Simulation summary

When Cs1 Gd1 S3 Zn1 (Cmcm) is measured, the band gap is 3.7 eV. Within HSE06, orthorhombic Cs1 Gd1 S3 Zn1 [Cmcm] is found to have a calculated band gap of 3.61 eV.
tetragonal ordered SrTe0.8Se0.2 [I4/mmm] was studied in HSE06, where its calculated band gap equals 2.47 eV.
alpha-Ba2ZrF8 was studied in HSE06, where its calculated band gap equals 8.47 eV.
Within HSE06, orthorhombic Ac3 N2 Sb1 [Cmcm] is found to have a calculated band gap of 1.52 eV.
Within HSE06, monoclinic Ce2 Pa1 Rb3 S6 [C2/m] is found to have a calculated band gap of 0.00 eV.
tetragonal Fe2 Ir1 Pd1 [P4/mmm] was studied in r2SCAN, where its calculated band gap equals 0.00 eV.
Within r2SCAN+rVV10, tetragonal Ca1 Sb1 Zr1 [P4/nmm] is found to have a calculated band gap of 0.00 eV.
trigonal Cs1 F6 Ge1 K1 [P312] was studied in HSE06, where its calculated band gap equals 8.19 eV.
Within r2SCAN, Y4SbAsS2 [P2/m] is found to have a calculated band gap of 0.00 eV.
Within HSE06, Cs3VBr7 [P4/mbm] is found to have a calculated band gap of 1.49 eV.
Within HSE06, orthorhombic Ag1 Br5 Ca1 K2 [Cmc21] is found to have a calculated band gap of 4.08 eV.
cubic Bi2 C3 O9 [I213] was studied in HSE06, where its calculated band gap equals 5.17 eV.
Within HSE06, orthorhombic Fe1 Rh4 Zn3 [Pmmm] is found to have a calculated band gap of 0.00 eV.
Within HSE06, triclinic Ba2 Fe3 O8 [P-1] is found to have a calculated band gap of 2.15 eV.
Within HSE06, tetragonal La2 O10 Ti3 Zn1 [I-4m2] is found to have a calculated band gap of 3.67 eV.
tetragonal Ca1 Cl2 H2 Rb2 [I4/mmm] was studied in HSE06, where its calculated band gap equals 5.02 eV.
SrYb(CN2)Cl2 [Cm] was studied in HSE06, where its calculated band gap equals 2.97 eV.
triclinic Fe1 H10 N4 O8 S2 [P-1] was studied in HSE06, where its calculated band gap equals 4.22 eV.
Within HSE06, orthorhombic Br8 Mn1 Pb3 [C222] is found to have a calculated band gap of 2.86 eV.
tetragonal Ag1 Mg1 Sc1 Y1 [P4mm] was studied in r2SCAN, where its calculated band gap equals 0.00 eV.
Within HSE06, orthorhombic H8 Mg2 Na2 Ru1 [Pbam] is found to have a calculated band gap of 4.21 eV.
orthorhombic Au2 Ba5 O1 Rh1 [Cmc21] was studied in HSE06, where its calculated band gap equals 0.00 eV.
Within r2SCAN, tetragonal Ir3 Ru1 Zr4 [I4/mmm] is found to have a calculated band gap of 0.00 eV.
Li4Be3(PO4)3Cl [P-43n] was studied in HSE06, where its calculated band gap equals 8.17 eV.